DFT-PBEsol gives the point defect B_{C} (site 4 of 5) in rhombohedral SnSi4C5 in No. 160 (1 out of 15) an a-axis lattice constant of 3.180 Å, a unit cell dimension c of 39.52 Å, a mean distance between the dopant and its 4 nearest neighbours of 1.965 Å and a per-atom volume change ΔV/V_0 of 1.226 %.
PBE+D3(BJ) gives Zr2SnPtS8 in C2/m an a-axis lattice constant of 11.31 Å, a cell parameter along the b axis of 7.226 Å, a unit cell dimension c of 8.213 Å, a calculated density of 4.953 g/cm^3, a mean nearest-neighbour (NN) spacing of 2.471 Å and an interaxial angle β in the conventional cell of 131.2 deg.
DFT-PBE predicts that rhombohedral ruthenium palladium silicide (RuPdSi4) in No. 166 has an a-axis lattice constant of 4.047 Å, a unit cell dimension c of 20.00 Å, a calculated density of 5.617 g/cm^3, a mean nearest-neighbour (NN) spacing of 2.456 Å and a smallest interatomic separation of 2.434 Å.
DFT-PBEsol predicts that orthorhombic GeSc2Se2Te2 in No. 44 has an a-axis lattice constant of 5.600 Å, a cell parameter along the b axis of 5.691 Å, a unit cell dimension c of 11.14 Å, a calculated density of 5.384 g/cm^3, a mean nearest-neighbour (NN) spacing of 2.695 Å and a smallest interatomic separation of 2.604 Å.
DFT-PBEsol gives hexagonal-diamond Ge in No. 194 (at a (0001) biaxial strain of +1.2%) an a-axis lattice constant of 4.054 Å and a unit cell dimension c of 6.579 Å. In the lab, Ge (P63/mmc) shows a = 3.986, c = 6.577 Å (nanostructure, synchrotron X-ray diffraction).
DFT-r2SCAN predicts that the point defect Sn_{Hf} in epsilon-HfH2 in No. 139 (1 out of 16) has an a-axis lattice constant of 3.464 Å, a unit cell dimension c of 4.398 Å, a mean distance between the dopant and its 8 nearest neighbours of 2.390 Å and a per-atom volume change ΔV/V_0 of 2.757 %.
DFT (LDA) gives rhombohedral titanium niobium nitride (Ti3NbN4) in No. 166 an a-axis lattice constant of 2.974 Å, a unit cell dimension c of 29.47 Å, a calculated density of 6.456 g/cm^3, a mean nearest-neighbour (NN) spacing of 2.098 Å and a smallest interatomic separation of 2.082 Å.
DFT-PBEsol gives SnSi2Ge3 in I-4m2 (under +1% of biaxial strain in the (001) plane) an a-axis lattice constant of 4.085 Å and a unit cell dimension c of 17.07 Å.
DFT-PBE predicts that the point defect Mn_{Zn} (site 2 of 3) in rhombohedral magnesium zinc oxide (MgZn5O6) in No. 146 (1 out of 10) has an a-axis lattice constant of 5.708 Å, a unit cell dimension c of 15.89 Å, a mean distance between the dopant and its 4 nearest neighbours of 2.050 Å and a per-atom volume change ΔV/V_0 of 0.739 %.
DFT-PBE predicts that the point defect Ga_{Si} (next to 4 Si) in rhombohedral SiGe in No. 160 (1 out of 16) has an a-axis lattice constant of 3.964 Å, a unit cell dimension c of 38.96 Å and a per-atom volume change ΔV/V_0 of 0.574 %.
DFT-PBE predicts that Pb substituting for In (site 2 of 3) in In3Al2AsSb4 in Cm (1 in 9) has an a-axis lattice constant of 15.05 Å, a cell parameter along the b axis of 4.522 Å, a unit cell dimension c of 11.10 Å, a mean distance between the dopant and its 4 nearest neighbours of 2.935 Å and a per-atom volume change ΔV/V_0 of 1.286 %.
DFT-PBEsol predicts that 21R-SiC in No. 160 has an a-axis lattice constant of 3.081 Å and a unit cell dimension c of 52.89 Å. In the lab, it shows a = 3.08, c = 52.89 Å (21R).